Simulation summary

According to PET-OMat-S (machine-learned potential), Sn5Ge4Si in Imm2 (at 4 GPa) (remark: without LO-TO splitting) has a maximum zone-center phonon frequency (no LO-TO splitting) of 347 cm-1.
According to PBEsol+SOC, Ac2O3 in P-3m1 (at 12 GPa) has an average volume per atom of 16.1 Å3/atom. Experiment gives Ac2O3 (P-3m1) at ambient pressure a volume of 18.16 Å³/atom (diffraction).